Q: What does DFT (PBEsol) give for a Rh_Co center (site 3 of 6) in hexagonal IrCo11 (space group P-6m2, #187) (3.03% Rh)?
A: The N(E) within ~0.4 eV of E_F is 1.073 states/eV per atom, the spin polarization near E_F is -30.98 %, the total spin magnetic moment of the cell is 52.08 μ_B and the largest single-site spin moment (m_max) is 1.690 μ_B.

Q: What does DFT (PBEsol) give for a film, in (11-20) orientation, of InAl2NAs2 (about 8 Å thick (on the ordered crystal's own axes))?
A: The E_vac − E_CBM is 4.44 eV.

Task: estimate the PET-OMat-S (machine-learned potential) result for an orthorhombic Ba2SnBi2(001) slab (space group Immm, #71) (10.2 Å film).
Answer: surface energy γ 0.48 J/m^2

Q: What does SevenNet-l3i5 (machine-learned potential) give for an orthorhombic Mo2C(110) slab (11.1 Å film)?
A: The surface energy γ is 3.36 J/m^2.

Task: estimate the r2SCAN+rVV10 result for a 2D form of orthorhombic ZrNiBi (space group Cmcm, #63) (1 layer).
Answer: N(E) within ~0.2 eV of E_F 0.532 states/eV per atom

Task: estimate the optB88-vdW result for a v_Se⁰ center (site 1 of 4) in trigonal SnPt3Se8 (space group P-3m1, #164) (36-atom cell, from the pure elements) (remark: doubtful: it includes the strain energy of another functional's geometry).
Answer: E_form 1.76 eV

Task: estimate the DFT (r2SCAN) result for a neutral P-on-As antisite (site 1 of 3) in Ga6PAs5 (space group R3) (24-atom cell, from the pure elements).
Answer: E_form -0.08 eV

Task: estimate the r2SCAN+rVV10 result for a Sb_Si center (next to 1 Al and 6 Mn) in triclinic Mn3Al2Si3 (space group P-1, #2) (1 in 12) (remark: doubtful: the cells may be in different spin or electronic states, so their differences needn't come from the stated change).
Answer: N(E) within ~0.4 eV of E_F 0.371 states/eV per atom, spin polarization near E_F -60.60 % and largest single-site spin moment (m_max) 2.191 μ_B

Q: What does r2SCAN+SOC give for the (110) surface of HfZrGe2 (space group Pmc21) (9.4 Å film) (remark: doubtful: it includes the strain energy of another functional's geometry)?
A: The surface energy γ is 1.81 J/m^2.

Q: What does hybrid DFT (HSE06) give for the (100) surface of RbCa2Cl5 (space group Immm) (4.2 Å film)?
A: The calculated bandgap energy is 5.92 eV.

Task: estimate the DFT (r2SCAN) result for C40 TaSi2 (space group P6_422, #181).
Answer: enthalpy of formation -0.46 eV per atom
Experimentally, it has a formation enthalpy of -119.3 kJ/mol (298 K).

Task: estimate the hybrid DFT (HSE06) result for a Ta_V center in tetragonal VW2GeSi5 (space group I4mm, #107) (1 in 4).
Answer: ΔE_sub 0.14 eV

Q: What does revPBE0 give for orthorhombic RbCsAu4AsP (space group F222, #22) (remark: doubtful)?
A: The imaginary part of the refractive index at 589 nm is 0.000.

Q: What does r2SCAN+SOC give for a rhombohedral Y5N(11-20) slab (space group R-3m, #166) (5.2 Å film)?
A: The calculated bandgap energy is 0.00 eV.

Q: What does MVS give for a rhombohedral Hf2C(10-11) slab (space group R-3m, #166) (11.1 Å film)?
A: The N(E) within ~0.2 eV of E_F is 0.579 states/eV per atom.

Q: What does BEEF-vdW give for a film, in (001) orientation, of LaZn2In (about 8 Å thick (on the ordered crystal's own axes))?
A: The work function Φ is 3.81 eV.

Task: estimate the hybrid DFT (HSE06) result for an orthorhombic PtAu(100) slab (space group Cmmm, #65) (6.9 Å film) (remark: doubtful: it includes the strain energy of another functional's geometry).
Answer: surface energy γ 1.71 J/m^2

Task: estimate the HISS result for a film, in (11-20) orientation, of LaTaSi3 (about 9 Å thick (on the ordered crystal's own axes), with Sn for the outermost Si).
Answer: work function Φ 4.29 eV

Task: estimate the B1WC result for 2H-MoSe2 (space group P63/mmc).
Answer: calculated largest energy gap near the Fermi level 1.606 eV and calculated HOMO-LUMO energy gap ΔE_HL 1.606 eV
When MoSe2 (P63/mmc) is measured, the band gap is 1.08 eV (2H, 300 K, photocurrent spectroscopy).

Task: estimate the DFT (r2SCAN) result for rhombohedral Ba3Au2In7 (space group R-3m, #166).
Answer: enthalpy of formation -0.55 eV per atom

Q: What does DFT (PBEsol) give for a Rh_Mn⁰ center in tetragonal NbMnRh6 (space group P4/mmm, #123) (32-atom cell, from the pure elements)?
A: The E_form is 0.71 eV.

Task: estimate the hybrid DFT (HSE06) result for a monoclinic PbCd2SeTe2(010) slab (space group Cm, #8) (11.3 Å film).
Answer: calculated bandgap energy 1.96 eV

Task: estimate the evGW0@PBEsol result for a Pd_Ti center in orthorhombic HfTiO4 (space group Pnc2, #30) (1 in 4).
Answer: calculated largest energy gap near the Fermi level 3.161 eV and calculated HOMO-LUMO energy gap ΔE_HL 3.161 eV
Measurements on HfTiO4 (orthorhombic, Pbcn) find an optical gap of 3.42 eV (film, annealed, indirect allowed transition, XPS Hf:Ti 0.38:0.62, optical absorption).

Q: What does DFT (PBEsol) give for an orthorhombic Ca2Cu2Ga(100) slab (space group Immm, #71) (4.2 Å film)?
A: The work function Φ is 2.96 eV.

Task: estimate the DFT (LDA) result for the (101) surface of Ni2TlSe2 (space group I4/mmm) (11.0 Å film).
Answer: N(E) within ~0.2 eV of E_F 0.886 states/eV per atom

Task: estimate the vdW-DF-cx result for cubic Cu2In (space group Fd-3m, #227) (remark: doubtful).
Answer: N(E) within ~0.4 eV of E_F 0.281 states/eV per atom

Task: estimate the r2SCAN+SOC result for a v_S⁰ center (site 4 of 8) in trigonal ZrWMo2S8 (space group P3m1, #156) (36-atom cell, from the pure elements) (remark: doubtful: it includes the strain energy of another functional's geometry).
Answer: E_form 3.30 eV

Q: What does DFT (PBEsol) give for a v_Al⁰ center in tetragonal In2Al2AsSb3 (space group P-4m2, #115) (32-atom cell, from the pure elements)?
A: The E_form is 2.46 eV.

Task: estimate the optB88-vdW result for a neutral Pd-on-Mg antisite in Mg2PdBi (space group P4/mmm) (32-atom cell).
Answer: N(E) within ~0.4 eV of E_F 0.348 states/eV per atom

Q: What does LDA+U give for tetragonal CuInSe2 (space group I-42m, #121)?
A: The elastic modulus C33 is 34.26 GPa, the elastic modulus C44 is 6.61 GPa and the ν_VRH is 0.322.
When CuInSe2 (I-42d) is measured, the Poisson's ratio is 0.35 (polycrystal, 295 K, from pulse-echo speeds of sound).

Task: estimate the TPSS result for a trigonal NaLiBe2As2(11-20) slab (space group P-3m1, #164) (5.7 Å film).
Answer: E_vac − E_CBM 3.28 eV

Task: estimate the DFT (r2SCAN) result for a tetragonal Sc5ZrAu4(110) slab (space group P4/mmm, #123) (9.3 Å film).
Answer: surface energy γ 1.23 J/m^2